Task: estimate the DFT (LDA) result for NiCoB<sub>2</sub> (010) (Amm2, #38) (7.3 Å slab).
Answer: workfunction 5.17 eV

Task: estimate the DFT-PBEsol result for PaSO (110) (F-43m, #216) (6.3 Å slab) (remark: doubtful: the cells may differ in a second way, such as a distortion that only some of them made, so their differences needn't come from the stated change).
Answer: workfunction 3.05 eV

Q: What does DFT-HSE06 give for the (111) surface of L12 Pd3Sn (Pm-3m) (13.8 Å film)?
A: The workfunction is 4.78 eV.

Task: estimate the DFT-r2SCAN result for WTiGe (10-10) (P-62m, #189) (18.2 Å slab).
Answer: workfunction 4.31 eV

Q: What does optB88-vdW give for B2 AlNi (110) (4.1 Å slab)?
A: The workfunction is 5.02 eV.
Experimentally, it has a work function of 4.81 eV (CsCl structure (B2), (110) face, photoemission low-energy cutoff).

Q: What does DFT-PBEsol give for rutile-type WO<sub>2</sub> (001) (6.7 Å slab)?
A: The workfunction is 4.03 eV.
Measurements on WO2 (P21/c) find a work function of 4.95 eV.

Task: estimate the DFT-PBEsol result for the (100) surface of PtNiSi2 (Pmn21) (3.5 Å film).
Answer: workfunction 4.68 eV

Q: What does MS2 give for the (0001) surface of hcp Al (P63/mmc) (11.7 Å film)?
A: The workfunction is 4.08 eV.
Experiment gives Al (Fm-3m) a work function of 4.25 eV.

Task: estimate the DFT-PBEsol result for ordered Zr<sub>0.25</sub>Ti<sub>0.75</sub>N (010) (C2/m, #12) (6.1 Å slab).
Answer: workfunction 3.17 eV

Task: estimate the DFT-PBE result for the (111) surface of K (Im-3m) (7.5 Å film).
Answer: workfunction 2.21 eV
Experiment gives K (Im-3m) a work function of 2.2 eV (value at 0 K).

Q: What does PBE+D3(BJ) give for the (010) surface of Ag2CuSb (Pmn21) (10.3 Å film)?
A: The workfunction is 4.45 eV.

Task: estimate the DFT (LDA) result for the (001) surface of Mg2LaNi (Cmcm) (16.5 Å film).
Answer: workfunction 3.42 eV

Task: estimate the DFT-r2SCAN result for AlTh<sub>2</sub> (101) (I4/mcm, #140) (9.0 Å slab).
Answer: workfunction 3.19 eV

Task: estimate the DFT-PBE result for the (100) surface of D023-ZrGa3 (I4/mmm) (6.0 Å film).
Answer: workfunction 4.20 eV

Q: What does DFT-r2SCAN give for the (10-10) surface of C14 YOs2 (P63/mmc) (4.5 Å film)?
A: The workfunction is 3.07 eV.

Q: What does DFT-PBEsol give for FeSi-type CrSi (001) (6.8 Å slab) (remark: doubtful)?
A: The workfunction is 4.45 eV.
Experiment gives CrSi (P213) a work function of 3.47 eV (298 K).

Q: What does optB88-vdW give for a (101)-oriented film of Co<sub>2</sub>B (around 8 Å in thickness)?
A: The workfunction is 4.72 eV.

Q: What does DFT (LDA) give for the (110) surface of rock-salt TiC (Fm-3m) (6.1 Å film)?
A: The workfunction is 4.01 eV.
Measurements on it find a work function of 3.7 eV ((110) face).

Q: What does DFT-PBE give for a two-dimensional structure of SbVSe<sub>4</sub>?
A: The workfunction is 5.29 eV.

Q: What does DFT-PBE give for CuAl<sub>2</sub> (100) (C2/m, #12) (20.1 Å slab)?
A: The workfunction is 4.19 eV.

Task: estimate the DFT-PBE result for the (10-10) surface of ZrAlN2 (P-3m1) (10.4 Å film).
Answer: workfunction 3.31 eV

Q: What does DFT-r2SCAN give for Pd<sub>2</sub>CoFe (110) (Pmmm, #47) (4.4 Å slab)?
A: The workfunction is 4.71 eV.

Task: estimate the DFT-r2SCAN result for a two-dimensional structure of SnGeS<sub>2</sub>TeSe.
Answer: workfunction 5.29 eV

Q: What does DFT-r2SCAN give for Th<sub>3</sub>Y (111) (Pm-3m, #221) (8.6 Å slab)?
A: The workfunction is 3.67 eV.

Task: estimate the WC result for a (110)-oriented film of CdO (thickness ~9 Å, Cu replacing the outermost Cd atoms) (remark: doubtful).
Answer: workfunction 5.82 eV

Q: What does DFT-HSE06 give for TaAs (110) (I4<sub>1</sub>md, #109) (3.6 Å slab)?
A: The workfunction is 4.44 eV.

Task: estimate the DFT-PBEsol result for TaGe<sub>2</sub> (0001) (P6<sub>2</sub>22, #180) (6.7 Å slab).
Answer: workfunction 4.38 eV

Task: estimate the DFT-PBE result for TaTiGe<sub>2</sub>Si<sub>2</sub> (110) (F222, #22) (8.4 Å slab).
Answer: workfunction 4.29 eV

Q: What does DFT-r2SCAN give for a two-dimensional structure of MoTe<sub>2</sub>?
A: The workfunction is 4.72 eV.

Task: estimate the optB88-vdW result for PtCoGeSi (010) (Pmc2<sub>1</sub>, #26) (18.1 Å slab).
Answer: workfunction 4.61 eV

Task: estimate the DFT-PBEsol result for L11 CuNi (11-20) (7.4 Å slab).
Answer: workfunction 4.54 eV

Q: What does DFT-PBEsol give for ordered Sc<sub>0.5</sub>In<sub>0.5</sub>N (110) (P4/mmm, #123) (6.8 Å slab) (remark: doubtful)?
A: The workfunction is 4.01 eV.